DFT results

When Bi2P2Te4I3Br (space group Cm) is calculated with B3PW91, the calculated VBM–CBM gap is 1.39 eV. When LaBa5 (space group P4/mmm) is calculated with PBEsol, the calculated VBM–CBM gap is 0.00 eV. When Ca3AsBrCl2 (space group P4/mmm) is calculated with GAM, the calculated VBM–CBM gap is 1.74 eV. We ran r2SCAN on NiCo3V2 (space group Cmmm) and found that its calculated VBM–CBM gap is 0.00 eV. We ran HSE06 on Ba4AsTe2I (space group I4/mmm) and found that its calculated VBM–CBM gap is 1.38 eV. When HgNiF6 (space group R-3) is calculated with LDA+U, the calculated VBM–CBM gap is 1.63 eV. We ran AM05 on PbCaO2S (space group P4mm) and found that its calculated VBM–CBM gap is 0.00 eV. When InTlK2Cl8 (space group I-4) is calculated with DD-r2SCANH, the calculated VBM–CBM gap is 5.90 eV. We ran vdW-DF-C09 on AgAlO2 (space group Pna21) (+4.5% uniaxial strain along [001], other dimensions held) and found that its calculated VBM–CBM gap is 0.76 eV. In experiments on unstrained AgAlO2 (Pna21), the band gap is 2.83 eV. When Pd2TiHf3 (space group P4mm) ((001) biaxial strain, ε_∥ = -2.4%, ε_⊥ = 0) is calculated with TM, the calculated VBM–CBM gap is 0.00 eV. We ran HISS on BiSc4Sb3S4 (space group I4mm) and found that its calculated VBM–CBM gap is 0.00 eV. When Ga2Cu2ScMg (space group P-3m1) is calculated with HSE06, the calculated VBM–CBM gap is 0.00 eV. We ran r2SCAN on B2 GaCo (+2% isotropic strain within the (111) plane) and found that its calculated VBM–CBM gap is 0.00 eV. When Sc6SiGeC2 (space group Fm-3m) (+1.6% isotropic strain within the (001) plane) is calculated with HSE03, the calculated VBM–CBM gap is 0.00 eV. We ran LDA on SrBaO2 (space group P4/mmm) and found that its calculated VBM–CBM gap is 1.91 eV. When YLa2Al (space group P4mm) is calculated with TPSS, the calculated VBM–CBM gap is 0.00 eV.